DFT results

r2SCAN meta-GGA gives Cr5O8 [P-1] an average volume per atom of 9.7 Å3/atom. PBE0 predicts that cubic CaZrF6 [Fm-3m] has a theoretical energy gap of 10.12 eV. r2SCAN+rVV10 predicts that NaRuO2 [C2/m] has a theoretical energy gap of 0.00 eV. r2SCAN+U predicts that Tl3Mo2Cl9 [R3m] has a crystallographic density D_x of 4.78 g/cm3. r2SCAN+rVV10 predicts that NaCaOs4P4 [P4/mmm] has a crystallographic density D_x of 9.94 g/cm3, a formation energy with respect to competing phases of 25 meV per atom, a cohesion energy of 5.75 eV/atom and a D(E_F) of 0.41 per eV per atom. r2SCAN meta-GGA gives LuTiTaO6 [Pna2_1] an average volume per atom of 11.5 Å3/atom. r2SCANh predicts that SrMgTiO4 [I-4] has a theoretical energy gap of 6.16 eV. In the lab, ZrO2 (Fm-3m) shows a band gap of 5.8 eV (cubic fluorite, indirect). HSE06 hybrid DFT predicts that cubic zirconium(IV) oxide [Fm-3m] has a theoretical energy gap of 5.02 eV. HSEsol gives Tl3InCl6 [P-3] a magnetization M of 0.00 μ_B/atom. r2SCAN meta-GGA gives NaLiBa2H6 [P4/mmm] a crystallographic density D_x of 3.70 g/cm3, a formation energy with respect to competing phases of 17 meV per atom and a cohesion energy of 2.62 eV/atom. evGW0 gives K2BiNbO6 [Ima2] a theoretical energy gap of 1.03 eV. GGA-PBE predicts that KCu2CrCl6 [R-3] has a maximum local moment m_max of 2.73 Bohr magnetons, a spontaneous magnetization of 0.00 T and an energy by which FM order is favored over the best competing order of -1 meV per magnetic atom. When W2CoB2 (Immm) is measured, the volume is 10.26 Å³/atom (diffraction). r2SCAN+rVV10 gives W2CoB2 [Immm] an average volume per atom of 10.1 Å3/atom. r2SCAN+rVV10 predicts that BaCaCl4 [P2_1/c] has a formation energy from the elements of -2.90 eV/atom. r2SCAN+rVV10 gives (P3N3Br6)(Br2) [Cm] a crystallographic density D_x of 3.27 g/cm3, a formation energy with respect to competing phases of 58 meV per atom and a cohesion energy of 2.95 eV/atom. r2SCAN+U predicts that Ca3FeO5 [Immm] (remark: the magnetic order is undecided) has a magnetization M of 0.44 μ_B/atom.